compound & space group & case & observed & functional & remark & volume [Å³/atom] \\
\hline
MnBaO₃ & R3m & +4.5% equibiaxial strain in (0001) & unstrained MnBaO3 (P63/mmc): volume = 13.03 Å³/atom (diffraction) & PBEsol & - & 13.4 \\
Al₂PSb & R3m & under 4 GPa pressure & - & SevenNet-l3i5+D3(BJ) (machine-learned potential) & - & 23.0 \\
CuInRbKCl₆ & F-43m & - & - & r2SCAN & - & 25.5 \\
fcc W & - & - & W (Im-3m): volume = 15.85 Å³/atom (298 K, diffraction) & r2SCAN & - & 16.3 \\
Ni₄PtCr₅ & P4/mmm & - & - & SevenNet-0 (machine-learned potential) & - & 11.8 \\
AlN & P6₃/mmc & -0.75% strain applied along the [11-20] axis & unstrained AlN (P63mc): volume = 10.43 Å³/atom (diffraction) & PET-MAD-S 1.6 (machine-learned potential) & - & 8.3 \\
MoFeP2 & P-3m1 & - & - & PBE & - & 13.2 \\
Zn₂MgO₃ & Imm2 & - & - & vdW-DF-cx & - & 12.1 \\
Sn₂Cd₃Ag₃ & Pmm2 & - & - & PET-OMAD-S (machine-learned potential) & doubtful: it relaxed to a cell whose proportions differ from the given one's by over 8% & 20.4 \\
V₄BiLiO₁₂ & P-1 & under 10 GPa pressure & - & PBEsol & - & 10.7 \\
α-NiS & - & +2.4% equibiaxial strain in (0001) & unstrained NiS (P63/mmc): volume = 13.71 Å³/atom (300 K, diffraction) & PBE & - & 13.8 \\
InCu₂Ag & F-43m & - & - & optB88-vdW & - & 16.1 \\
Ti₆WTaC₈ & P2/m & -2.25% strain applied along the [010] axis & - & MACE-MPA-0 (machine-learned potential) & - & 10.2 \\
Zn2Mn3SbO8 & P63mc & - & - & PBE+U & - & 11.9 \\
AlGa₂N₃ & R3 & - & - & SevenNet-l3i5 (machine-learned potential) & - & 11.4 \\
TaHfC₂ & P4/mmm & - & - & PBE & - & 11.9 \\
CuAl4 & I4/mmm & - & - & PET-OMat-S (machine-learned potential) & - & 15.2 \\
beta-Ag2Te & P21/c & +0.75% biaxial strain in the (001) plane & unstrained Ag2Te (P21/c): volume = 22.61 Å³/atom (diffraction) & PBEsol & - & 22.0 \\
InTe & Fm-3m & -2% strain applied along the [001] axis & unstrained InTe (Fm-3m): volume = 29.22 Å³/atom (diffraction) & PBE+D3(BJ) & - & 29.5 \\
CuAu-ordered AlGaN₂ & - & -3% strain applied along the [001] axis & - & PBEsol & - & 10.8 \\
Mn₄CaO₈ & R-3m & - & - & PBEsol & - & 11.6 \\
Al₂GaSr₂Ge & Pmm2 & +1.5% equibiaxial strain in (100) & - & PET-OMat-S (machine-learned potential) & - & 27.1 \\
C15 Ir₂Y & - & - & volume = 17.58 Å³/atom (diffraction) & PBE & - & 18.1 \\
SnSiO₄ & C2 & -2% strain applied along the [001] axis & - & PET-OMat-S (machine-learned potential) & - & 18.5 \\
CaPbSe2 & R-3m & - & - & PBEsol & - & 27.1 \\
Co₃GeSnS₂ & R-3m & -0.5% equibiaxial strain in (0001) & - & PBEsol & - & 13.9 \\
ScInAl2O6 & P-3m1 & - & - & MACE-MPA-0 (machine-learned potential) & - & 10.9 \\
Ti₃HfO₈ & P-4m2 & - & - & GFN1-xTB (tight binding) & - & 10.8 \\
δ′-NbN & P6₃/mmc & - & volume = 10.55 Å³/atom (diffraction) & r2SCAN & - & 10.7 \\
WTa₂CN₂ & Amm2 & -1.5% strain applied along the [010] axis & - & r²SCAN+rVV10 & - & 11.3 \\
K2NiF4-type NiLa₂O₄ & - & - & volume = 13.52 Å³/atom (diffraction) & PBEsol & - & 13.9 \\
PtMoS₄ & P2/m & - & - & LDA & - & 17.3 \\